zinc-blende GaP; rev-vdW-DF2; volume 20.6 Å³/atom [experimental value: volume = 20.24 Å³/atom (diffraction)]
orthorhombic EuF$_3$; PBE0; volume 12.8 Å³/atom [experimental value: volume = 12.74 Å³/atom (diffraction)]
RhLaO$_3$ (Pnma); SCAN; volume 12.5 Å³/atom [experimental value: volume = 12.43 Å³/atom (294 K, diffraction)]
Gd5Si3 (P63/mcm); optB88-vdW; volume 25.4 Å³/atom [experimental value: volume = 25.19 Å³/atom (diffraction)]
Pb$_3$B$_3$O$_{10}$N (Pnma); HSEsol; volume 13.3 Å³/atom [experimental value: volume = 13.46 Å³/atom (293 K, diffraction)]
aragonite-type PbCO$_3$; HSE06+D3 (remark: D3 may have made this false); volume 13.4 Å³/atom [experimental value: volume = 13.50 Å³/atom (diffraction)]
tetragonal ErPO$_4$; r²SCANh; volume 11.6 Å³/atom [experimental value: volume = 11.73 Å³/atom (diffraction)]
Cd12Ge17B8O58 (P-4); r²SCAN+D4; volume 11.0 Å³/atom [experimental value: volume = 11.02 Å³/atom (293 K, diffraction)]